Crystal & Space group & Case & experimental value & Method & Remark & Result \\
\hline
Zr3Pd12Zn & P4/mmm & - & - & r²SCAN & - & density 10.71 g/cm³; energy above competing phases -4 meV/atom; cohesive energy 4.98 eV/atom; states at Fermi level 0.30 per eV per atom \\
sinoite (Si$_2$ON$_2$) & - & $\mathrm{Te_{Si}}$ & - & the study of a defect (r²SCAN, against HSE06's band edges) & - & defect's formation energy in mid-gap, under the growth that favours it 6.21 eV \\
tetragonal BiNbO$_4$ & I4$_1$/a & - & BiNbO4 (P-1): volume 13.55 Å³/atom (diffraction) & r²SCAN+rVV10 & - & volume 13.2 Å³ per atom \\
triclinic Fe$_{32}$O$_{35}$ & P1 & - & - & r²SCAN+U & - & formation energy -1.46 eV per atom \\
hexagonal Co$_5$Ni & P$\bar{6}$2m & - & - & r²SCAN+rVV10 & - & bulk modulus 236 GPa \\
tetragonal CoHf$_7$Zr$_8$O$_{32}$ & I$\bar{4}$2m & - & - & r²SCAN & - & formation energy -3.54 eV per atom \\
Ca2Al3Si & P6/mmm & - & - & r²SCAN & - & density 2.20 g/cm³; energy above competing phases 51 meV/atom; cohesive energy 3.62 eV/atom; states at Fermi level 0.37 per eV per atom \\
triclinic FeV$_{16}$Si$_7$O$_{56}$ & P$\bar{1}$ & - & - & r²SCAN & the magnetic order is undecided & magnetic moment 0.05 μB per atom \\
cubic ordered Ga$_{0.25}$Al$_{0.75}$P & P$\bar{4}$3m & $\mathrm{V_{Ga}}$ & - & the study of a defect (r²SCAN, against HSE06's band edges, with one trapped carrier's self-interaction removed) & - & defect's formation energy in mid-gap, under the growth that favours it 3.64 eV \\
orthorhombic Y$_2$MoO$_5$ & Pnma & ion: H, by: interstitial, directions: 3 & - & a search for hops corrected in HSE06 (with a learned potential, which alone relaxed some or all structures) & here with no correction for the supercell's size & migration barrier for interstitial H in all three directions, by HSE06 1.121 eV \\
cubic W$_3$Al(100) slab & Pm$\bar{3}$n & - & - & r²SCAN & - & surface energy 3.22 J/m² \\
monoclinic Sb$_3$Te$_2$ & C2/m & - & - & HSE & - & computed band gap 0.00 eV \\
Mg23Al30 & R-3 & (10-11) surface & - & RPBE & - & adsorption energy of H by RPBE -0.16 eV \\
monoclinic WO$_2$ClF & Cc & - & - & r²SCAN+D4 & - & bulk modulus 30 GPa \\
Mg3NiGa3 & C2/m & (010) surface, slab: large & - & RPBE & - & adsorption energy of H by RPBE -0.39 eV; adsorption energy of S by RPBE -1.84 eV; adsorption energy of H less that of S by RPBE 1.45 eV \\
orthorhombic Ca(VO)$_2$(PO$_4$)$_2$ & Fdd2 & - & ordered moment 0.9 μB (powder, for V, 1.8 K, saturation magnetization per V) & r²SCAN+U & the magnetic order is undecided & largest atomic moment 0.75 μB; magnetisation 0.14 T; lead of parallel spins over the best other order 0.0 meV per magnetic atom \\
orthorhombic Sc$_{11}$Co$_4$In$_9$ & Cmmm & - & - & r²SCAN+rVV10 & - & density 6.17 g/cm³; energy above competing phases -2 meV/atom; cohesive energy 4.26 eV/atom; states at Fermi level 0.52 per eV per atom \\
spiroffite (Mn$_2$Te$_3$O$_8$) & - & (111) slab & - & r²SCAN+U & - & surface energy 0.40 J/m² \\
monoclinic Cu$_2$MgSiSe$_3$S & Cm & - & - & r²SCAN & - & density 4.43 g/cm³; energy above competing phases 20 meV/atom; cohesive energy 3.78 eV/atom \\
double perovskite La$_2$CoIrO$_6$(010) slab & - & - & - & r²SCAN & - & surface energy 1.42 J/m² \\
monoclinic Ga$_2$Se$_5$ & C2/m & - & - & HSE & - & computed least direct gap 2.25 eV; computed band gap with spin-orbit coupling 1.83 eV \\
Th3P4-type Nd$_3$Se$_4$ & - & - & - & r²SCAN+rVV10 & 4f moments left out & magnetic moment 0.00 μB per atom \\
tetragonal PtVO$_4$ & I4$_1$md & - & - & HSE & - & largest atomic moment 0.83 μB; magnetisation 0.00 T; lead of parallel spins over the best other order -3 meV per magnetic atom \\
tetragonal ordered Hg$_{0.2}$Cd$_{0.8}$O & I4/m & - & - & r²SCAN & - & density 9.12 g/cm³; energy above competing phases 46 meV/atom; cohesive energy 2.94 eV/atom; states at Fermi level 0.07 per eV per atom \\